DFT results

Formula	Symmetry	System	Method	Result	lab value
AlCu2Co2	I4/mmm, no. 139	-	DFT-PBE	lattice constant a 2.830 Å; lattice constant c 14.54 Å; density 7.753 g/cm³; mean distance to the nearest neighbour 2.464 Å	-
Hg2CuZr	F-43m, no. 216	-	DFT-r2SCAN	lattice constant a 6.693 Å; density 12.32 g/cm³; mean distance to the nearest neighbour 2.898 Å; shortest distance from Zr to its first shell of neighbours 2.898 Å; longest distance from Zr to its first shell of neighbours 2.898 Å	a = 6.96 Å (diffraction)
YLa	P-6m2, no. 187	-	DFT (LDA)	lattice constant a 3.560 Å; lattice constant c 5.726 Å; density 6.020 g/cm³; mean distance to the nearest neighbour 3.524 Å; shortest distance from Y to its first shell of neighbours 3.524 Å; longest distance from Y to its first shell of neighbours 3.560 Å	-
In2Ga5As7	P1	-1.2% biaxial strain in the (100) plane	DFT-r2SCAN	lattice constant a 4.045 Å; lattice constant b 9.219 Å; lattice constant c 9.906 Å; density 5.473 g/cm³; mean distance to the nearest neighbour 2.463 Å; shortest distance from As to its first shell of neighbours 2.424 Å	-